{"formula": "monoclinic Sn₃Ge₄Se₂Te₅", "sg": "No. 8", "case": "Al substitutional on Sn (site 2 of 3), 1-in-9 replacement", "xc": "SevenNet-l3i5 (machine-learned potential)", "substitution energy [eV]": 0.20}
{"formula": "Cs2GeCl5Br", "sg": "I4mm", "case": "(100) surface, 14.7 Å film", "xc": "DFT-HSE06", "mean distance to the nearest neighbour [Å]": 2.620, "distance between the film's outermost nuclei [Å]": 14.41, "shortest distance between two atoms [Å]": 2.276}
{"formula": "cubic Mg-Zr-Rh-In compound MgZrRhIn", "sg": "No. 216", "case": "neutral Mg-on-Rh antisite, calculated in a cell of 32 atoms", "xc": "DFT-PBEsol", "computed widest gap near the Fermi level [eV]": 0.274, "computed gap between filled and empty levels [eV]": 0.000}
{"formula": "orthorhombic SrNiS₂O", "sg": "No. 63", "xc": "DFT-PBEsol", "density of states within about 0.4 eV of the Fermi level [states/eV per atom]": 0.561, "highest zone-centre vibration of the computed cell [cm⁻¹]": 560.3}
{"formula": "orthorhombic Ti-Nb-Zn compound Ti₅NbZn₆", "sg": "No. 71", "case": "(001) slab, 11.9 Å slab", "xc": "MACE-MPA-0 (machine-learned potential)", "surface energy [J/m²]": 1.58}
{"formula": "LaB3O6", "sg": "C2/c", "case": "Se substituting for O (site 1 of 3), 1 in 36", "xc": "DFT (LDA)", "remark": "doubtful: it includes the strain energy of another functional's geometry", "substitution energy [eV]": 6.49}
{"formula": "hexagonal tantalum molybdenum silicide (TaMoSi)", "sg": "No. 189", "xc": "DFT-r2SCAN", "density of states within about 0.2 eV of the Fermi level [states/eV per atom]": 0.321}
{"formula": "Pd6Ag2Cu3", "sg": "R-3m", "case": "Cd substituting for Pd (next to 3 Ag and 9 Pd), 16.7% Cd", "xc": "DFT-PBEsol", "density of states within about 0.4 eV of the Fermi level [states/eV per atom]": 0.593}
{"formula": "orthorhombic cesium gadolinium zinc telluride (CsGdZnTe₃)", "sg": "No. 63", "xc": "EV93", "largest spin moment on one atom [μB]": 6.744}
{"formula": "monoclinic Ba₄GeBr₄", "sg": "No. 12", "case": "(110) slab, 13.5 Å slab", "xc": "DFT-HSE06", "mean distance to the nearest neighbour [Å]": 3.183, "distance between the film's outermost nuclei [Å]": 13.20, "shortest distance between two atoms [Å]": 2.987}
{"formula": "orthorhombic Pd-Al compound Pd₂Al", "sg": "No. 62", "case": "(100) slab, 10.8 Å slab", "xc": "HISS+SOC", "computed band gap [eV]": 0.00}
{"formula": "rhombohedral Pb₄CdS₃Se₂", "sg": "No. 160", "case": "(112̄0) slab, 6.2 Å slab", "xc": "SevenNet-0 (machine-learned potential)", "remark": "doubtful: the cell's symmetry or starting geometry may have kept it from a lower structure", "surface energy [J/m²]": 0.37}
{"formula": "WSSe", "sg": "Pmma", "case": "sheet, 2 layers", "xc": "DFT-PBEsol", "ionization potential [eV]": 5.15}
{"formula": "MoNi2Zn", "sg": "P4/mmm", "xc": "r2SCAN+rVV10", "volume [Å³ per atom]": 12.1}
{"formula": "tetragonal Hf-Fe-Al compound HfFe₂Al", "sg": "No. 123", "case": "neutral Hf-on-Al antisite, calculated in a cell of 32 atoms", "xc": "DFT-r2SCAN", "mean outward shift of the defect site's first shell of neighbours [Å]": 0.040, "largest shift of a host atom [Å]": 0.053}
{"formula": "monoclinic SbAlTe₃", "sg": "No. 11", "case": "(010) slab, 4.0 Å slab", "xc": "SCAN", "electron affinity [eV]": 3.81}
{"formula": "Ta4Mo3", "sg": "R-3m", "case": "neutral Mo-on-Ta antisite (site 2 of 2), 28-atom cell", "xc": "optB88-vdW", "density of states within about 0.4 eV of the Fermi level [states/eV per atom]": 0.715}
{"formula": "tetragonal zinc selenide (ZnSe)", "sg": "No. 136", "case": "(001) slab, 12.0 Å slab", "xc": "DFT (LDA)", "computed band gap [eV]": 1.98, "measured": "bulk ZnSe (F-43m): band gap = 2.82 eV"}
{"formula": "monoclinic CaH₄O₂Br₂", "sg": "No. 12", "xc": "MACE-MPA-0 (machine-learned potential)", "remark": "doubtful", "volume [Å³ per atom]": 19.4}
{"formula": "Ba-Ca-Zn compound Ba₄CaZn", "case": "slab cut parallel to the (101) plane, ~8 Å thick, indexed on the ordered crystal's axes, outermost Ba replaced by La", "xc": "DFT-PBEsol", "mean distance to the nearest neighbour [Å]": 3.442, "height between the outermost atoms [Å]": 7.460, "distance from a replaced site to the nearest atom of the rest of the film [Å]": 3.561}
{"formula": "Fe7Ni", "sg": "I4/mmm", "case": "Co substituting for Fe (site 2 of 3), 1 in 28", "xc": "DFT-r2SCAN", "density of states within about 0.4 eV of the Fermi level [states/eV per atom]": 0.523, "spin polarisation near the Fermi level [%]": -50.88, "net spin moment of the cell [μB]": 78.82, "largest spin moment on one atom [μB]": 2.940}
{"formula": "orthorhombic barium tin germanide (Ba₄Sn₁₁Ge)", "sg": "No. 44", "xc": "DFT-r2SCAN", "bulk modulus [GPa]": 39}
{"formula": "trigonal Hg₂Zn₂SeTe₃", "sg": "No. 156", "xc": "Stillinger-Weber (force field)", "shear modulus (Hill average) [GPa]": 17.92, "Young's modulus (Hill average) [GPa]": 47.92, "elastic constant C11 [GPa]": 75.98, "elastic constant C12 [GPa]": 38.19, "elastic constant C13 [GPa]": 34.37, "elastic constant C33 [GPa]": 75.26}
{"formula": "Ta2Nb3", "sg": "Fmmm", "xc": "DFT-HSE06", "computed band gap [eV]": 0.00}